First-principles data

HfLa2N2O2 (P-6m2, hexagonal)
functional: MACE-MPA-0 (machine-learned potential)
remark: without LO-TO splitting
highest zone-center phonon frequency: 540 cm-1

AsBrMg2 (R3m, rhombohedral), at p = 8 GPa
functional: PET-OMat-S (machine-learned potential)
remark: without LO-TO splitting
highest zone-center phonon frequency: 370 cm-1

GaInSb2 (P3m1, trigonal), (0001) in-plane biaxial strain of -2%
functional: SevenNet-0 (machine-learned potential)
remark: without LO-TO splitting
highest zone-center phonon frequency: 177 cm-1

B2Ca2HgO6 (R-3m, rhombohedral)
functional: MACE-MPA-0 (machine-learned potential)
remark: without LO-TO splitting
highest zone-center phonon frequency: 1177 cm-1

lithium gallium selenide (LiGaSe2) (I-42d, tetragonal)
functional: PBE
remark: without LO-TO splitting
highest zone-center phonon frequency: 336 cm-1

cubic magnesium silicide
functional: MACE-MPA-0 (machine-learned potential)
remark: without LO-TO splitting
highest zone-center phonon frequency: 238 cm-1
observed: highest zone-centre phonon = 267 cm⁻¹ (at 300 K)

corundum-type gallium oxide
functional: PBEsol
remark: without LO-TO splitting
highest zone-center phonon frequency: 672 cm-1
observed: Ga2O3 (corundum, R-3c): highest zone-centre phonon = 686.7 cm⁻¹ (film, Raman scattering)

O6RuSr2Zr (P4/mmm, tetragonal)
functional: SevenNet-0 (machine-learned potential)
remark: without LO-TO splitting
highest zone-center phonon frequency: 745 cm-1

C4Hf3Ta (Pm-3m, cubic)
functional: PBEsol
remark: without LO-TO splitting
highest zone-center phonon frequency: 605 cm-1

NbO6Pb2Sn (P4/mmm, tetragonal)
functional: SevenNet-l3i5 (machine-learned potential)
remark: without LO-TO splitting
highest zone-center phonon frequency: 599 cm-1

nickel monosilicide (NiSi) (Pmmn, orthorhombic), uniaxial strain ∥ [100]: -2.25%, transverse dimensions constant
functional: PET-OMat-S (machine-learned potential)
remark: without LO-TO splitting
highest zone-center phonon frequency: 423 cm-1
observed: NiSi (Pnma): highest zone-centre phonon = 398 cm⁻¹ (film, Raman scattering at room temperature)

indium tantalate (InTaO4) (P-4m2, tetragonal)
functional: SevenNet-0 (machine-learned potential)
remark: without LO-TO splitting
highest zone-center phonon frequency: 640 cm-1
observed: InTaO4 (P2/c): highest zone-centre phonon = 829 cm⁻¹ (powder, Raman scattering)

AgCoO4 (Amm2, orthorhombic)
functional: SevenNet-0 (machine-learned potential)
remark: doubtful: it relaxed to a cell whose proportions differ from the given one's by over 8%; without LO-TO splitting
highest zone-center phonon frequency: 499 cm-1

SeTe3W2 (P3m1, trigonal), (0001) in-plane biaxial strain of -1.6%
functional: PBE+D3(BJ)
remark: without LO-TO splitting
highest zone-center phonon frequency: 278 cm-1

Ba2BiTaO6 (Pmm2)
functional: rVV10
remark: without LO-TO splitting
highest zone-center phonon frequency: 749 cm-1

HfPd2 (I4/mmm, tetragonal), biaxially strained by +2.4% in the (001) plane, cell otherwise fixed
functional: PBE
remark: without LO-TO splitting
highest zone-center phonon frequency: 175 cm-1

titanium monosilicide (TiSi) (Cmmm, orthorhombic), -0.8% [001] uniaxial strain
functional: PET-MAD-S 1.6 (machine-learned potential)
remark: without LO-TO splitting
highest zone-center phonon frequency: 371 cm-1

cubic ReO3 (Pm-3m), +1% uniaxial strain along [001]
functional: MACE-MPA-0 (machine-learned potential)
remark: without LO-TO splitting
highest zone-center phonon frequency: 694 cm-1

NbS4W, sheet, under an in-plane biaxial strain of +3%
functional: PBE
remark: without LO-TO splitting
highest zone-center phonon frequency: 378 cm-1

TiBiFe2O6 (R3)
functional: PET-OMat-S (machine-learned potential)
remark: not the ground state; without LO-TO splitting
highest zone-center phonon frequency: 610 cm-1

As2In4NP (Cm, monoclinic)
functional: LDA
remark: without LO-TO splitting
highest zone-center phonon frequency: 459 cm-1

CuSnSb2 (R3m)
functional: PET-OMat-S (machine-learned potential)
remark: without LO-TO splitting
highest zone-center phonon frequency: 189 cm-1

calcite-type indium borate
functional: PBE
remark: without LO-TO splitting
highest zone-center phonon frequency: 1195 cm-1

LuSc3O6 (R3)
functional: MACE-MPA-0 (machine-learned potential)
remark: without LO-TO splitting
highest zone-center phonon frequency: 608 cm-1